Simulation summary

Compound & Symmetry & Case & Functional & Remark & Volume [Å³/atom] & measured \\
\hline
Ga2O3 & R-3 & - & PET-OMat-S+D3(BJ) (machine-learned potential) & - & 10 & Ga2O3 (C2/m): volume 10.44 Å³/atom (273 K, diffraction) \\
rhombohedral ordered Sc0.5Al0.5N & R-3m & biaxially strained by +1% in the (0001) plane & DFT-PBEsol & - & 10 & - \\
yuanjiangite (AuSn) & - & +1% [11-20] uniaxial strain & hybrid DFT (HSE06) & doubtful: differences from other cells or methods may come from unequal k-meshes, smearings or other settings & 23 & unstrained AuSn (P63/mmc): volume 22.35 Å³/atom (diffraction) \\
tetragonal MgInAlSe4 & I-4 & - & r2SCAN+D4 & - & 27 & - \\
tetragonal BaLuO2Cl & P4mm & - & DFT (r2SCAN) & - & 22 & - \\
rhombohedral Cu5In & R32 & - & r2SCAN+SOC & - & 13 & - \\
Pt2NiAl3 & R3m & +0.5% biaxial strain in the (11-20) plane & SevenNet-l3i5 (machine-learned potential) & - & 17 & - \\
rhombohedral Ba2ScBiO6 & R-3 & - & SCAN0 & doubtful & 14 & - \\
TiCoSi & P4/nmm & - & DFT (LDA) & - & 13 & - \\
MgRuIn & Pmmm & - & DFT (LDA) & - & 19 & - \\
tetragonal Bi2O2Se & I4/mmm & +1% [001] uniaxial strain & DFT-PBEsol & - & 18 & unstrained Bi2O2Se (I4/mmm): volume 18.49 Å³/atom (diffraction) \\
tetragonal B2NP & P-4m2 & under an applied pressure of 8 GPa & hybrid DFT (HSE06) & - & 8 & - \\
brownmillerite Ca2Al2O5 & - & - & r2SCAN+D4 & - & 11 & - \\
tetragonal AgAlSiSe4 & I-4 & +2% [001] uniaxial strain & PET-OMAD-S (machine-learned potential) & - & 24 & - \\
ZnRh3 & P-6m2 & - & PET-OMat-S (machine-learned potential) & - & 14 & - \\
rhombohedral Li4HgP2 & R-3m & - & GAM & - & 20 & - \\
orthorhombic Mn2B2Si & Cmmm & biaxially strained by -1.6% in the (001) plane & DFT-PBEsol & - & 8 & - \\
trigonal Cd3Mg3Se5Te & P3m1 & - & CAM-B3LYP & - & 29 & - \\
tetragonal ordered Cd0.5Hg0.5S & I-42d & biaxially strained by +1% in the (100) plane & DFT (r2SCAN) & - & 26 & - \\
orthorhombic TaTi3CN & Imm2 & - & r2SCAN+SOC & - & 13 & - \\
tetragonal Ti2ZrVGe2 & P-4m2 & biaxially strained by -1% in the (001) plane & hybrid DFT (HSE06) & - & 16 & - \\
tetragonal ordered RuGe0.5Sn0.5 & P4/mmm & - & SCAN+rVV10 & - & 15 & - \\
Sn3SSe5 & P3m1 & at 2 GPa & r2SCAN+D3(BJ) & - & 24 & - \\
tetragonal BaMg4Ga2Sn & P4/mmm & - & vdW-DF3-opt1 & - & 25 & - \\
beta-NbNO & - & biaxially strained by +1.5% in the (010) plane & r2SCAN+D3(BJ) & - & 11 & unstrained NbNO (P21/c): volume 10.65 Å³/atom (diffraction) \\
orthorhombic W2B3 & Imm2 & - & hybrid DFT (HSE06) & - & 10 & - \\
rhombohedral RbBaF3 & R3c & - & PBE0+SOC & - & 24 & - \\
ZrFe4Au & F-43m & - & HISS & - & 15 & - \\
ZrO2 & P42/nmc & at 20 GPa & DFT-PBEsol & - & 10 & ZrO2 (P42/nmc) at ambient pressure: volume 11.13 Å³/atom (diffraction) \\
monoclinic Ba2AgAuO4 & C2/m & - & hybrid DFT (HSE06) & - & 18 & - \\
tetragonal Ti2Mn2AlGa3 & I4mm & - & DFT-PBEsol & - & 14 & - \\
monoclinic TiSiP2 & Pm & - & hybrid DFT (HSE06) & - & 15 & - \\